Computed values

SOGGA predicts that Zr2STe3 (space group P-3m1) has a density of states within about 0.4 eV of the Fermi energy of 0.309 states/eV per atom.
LDA predicts that C10H8Br2I2N2Pd (space group P-1) (remark: doubtful) has an electron band mass of 2.83 m0.
r²SCAN gives AgK5O2Se (space group #123) (+2% uniaxial strain along [001], other dimensions held) an E(ε) − E(0) of 2.106 meV per atom and a uniaxial stress (tension positive) of 1.133 GPa.
GGA-PBEsol predicts that lead zinc sulfide (Pb3ZnS4) (space group #25) (remark: doubtful: the gap is so narrow that the bands may be inverted) has an electron band mass of 0.17 m0.
r²SCAN gives ordered CaAuAs0.5Sb0.5 (space group #156) (+3% biaxial strain in the (0001) plane) a cell volume per atom of 25 A^3/atom.
LAK predicts that magnesium zinc oxide (Mg4Zn3O7) (space group #166) (R-3m order with 29% unlike pairs) (remark: doubtful: it includes the strain energy of another functional's geometry) has a total energy with respect to the R-3m configuration with 14% unlike-atom pairs of -0.709 meV per atom.
r2SCAN0 predicts that copper magnesium chloride (Cu2MgCl4) (space group #39) (at 1.5 GPa) has a calculated min. direct gap of 3.950 eV.
LDA gives tantalum vanadium oxide (TaVO5) (space group #26) (+1.5% biaxial strain in the (001) plane) (remark: doubtful) a hole conductivity effective mass (directional harmonic mean) of 5.592 m0.
r²SCAN gives Y4BSeS2 (space group #10) a cell volume per atom of 22 A^3/atom.
GGA-PBEsol gives NiAgPd2Sn2 (space group P3m1) a cell volume per atom of 16 A^3/atom.
mBEEF gives HfWO4 (space group P-421m) a formation energy from the elements of -2.7 eV per atom.
r²SCAN predicts that ordered Hf0.75Zr0.25Fe (space group #139) (I4/mmm order with 50% unlike pairs) (remark: doubtful: two programs disagree under PBEsol) has a formation energy from the elements of -0.1 eV per atom.
In experiments on unstrained Bi2Se2Te (alloy, R-3m), the band gap is 0.25 eV (ARPES at 10-80 K). GW (G₀W₀@PBE) predicts that Bi2Se2Te (space group #160) (+3% biaxial strain in the (0001) plane, other dimensions held) has a calculated E_g of 0.7 eV.
LDA gives the Y-Ag-Zn compound Y4Ag3Zn (space group #123) (-2% biaxial strain in the (001) plane) a calculated E_g of 0.0 eV.
GGA-PBEsol predicts that the Hf-Zn-Al compound Hf2Zn3Al3 (space group #47) (remark: without LO-TO splitting) has an ω_max(Γ) of 336 cm-1.
optB88-vdW gives Ca2Rh3Pt (space group R-3m) (at 5 GPa) a density of states within about 0.2 eV of the Fermi energy of 0.777 states/eV per atom.
rev-vdW-DF2 gives HoSCl (space group #59) (at 8 GPa) a magnetic moment of 1.3 μ_B/atom.
HSE03 predicts that the Hf-Sc-Ir compound HfScIr2 (space group #225) has a calculated E_g of 0.0 eV.
In experiments on InSe (P-6m2), the band gap is 1.31 eV (4 K, near-band-edge photoluminescence peak). HSE06+D3(BJ) predicts that ε-InSe (space group #187) has a calculated min. direct gap of 1.177 eV.
rev-vdW-DF2 predicts that SnAl2Si3O11 (space group #1) has an electron band mass of 0.70 m0.
MACE-MPA-0 (machine-learned potential) gives AgBC4N4 (space group #215) (-0.8% uniaxial strain along [001]) a cell volume per atom of 19 A^3/atom.
GGA-PBEsol predicts that sodium strontium cobalt hydride (NaSrCoH6) (space group #216) has a cell volume per atom of 10 A^3/atom.
r²SCAN predicts that Ni3As2Te2 (space group C2/m) (remark: doubtful: the average over energy may be far from the value at the Fermi level itself, and can even change the other way) has a density of states within about 0.2 eV of the Fermi energy of 0.527 states/eV per atom.
r²SCAN predicts that the U-Ru-In compound URuIn5 (space group #123) (remark: not the ground state) has a formation energy from the elements of -0.2 eV per atom.